Computed values

[EAM (force field)] Al2W3Ni (C2), at 8 GPa: volume per atom = 15.4 A^3/atom
[DFT (r2SCAN)] HgS (P42/mnm): volume per atom = 27.5 A^3/atom; vs expt.: HgS (F-43m): volume = 25.05 Å³/atom (diffraction)
[HSE06+D3] CSe2 (Pbcn): volume per atom = 34.2 A^3/atom
[DFT (PBEsol)] Hf3CoO (Cmcm): volume per atom = 15.0 A^3/atom
[DFT (PBEsol)] Ag10AlCd (C2/m), (010) plane strained biaxially by -2.25%: volume per atom = 16.4 A^3/atom
[DFT (r2SCAN)] MnRh2Cd4 (P4/mmm): volume per atom = 18.6 A^3/atom
[LAK] CoPt (P-3m1): volume per atom = 14.2 A^3/atom; vs expt.: CoPt (P4/mmm): volume = 13.34 Å³/atom (diffraction)
[rev-vdW-DF2] Mg2CdGeS4 (Cm), (001) plane strained biaxially by +1%: volume per atom = 19.3 A^3/atom
[PET-OMAD-S (machine-learned potential)] TaNbRh6 (P4/mmm), -4.5% biaxial strain in the (001) plane: volume per atom = 13.5 A^3/atom
[DFT (PBEsol)] Hf3NbRh12 (Im-3m), at 4 GPa: volume per atom = 14.4 A^3/atom
[vdW-DF3-opt2] GeSi7 (R-3m), (0001) plane strained biaxially by +1.6%: volume per atom = 22.8 A^3/atom
[PET-OMat-S (machine-learned potential)] Ni3P2 (P-4m2): volume per atom = 12.2 A^3/atom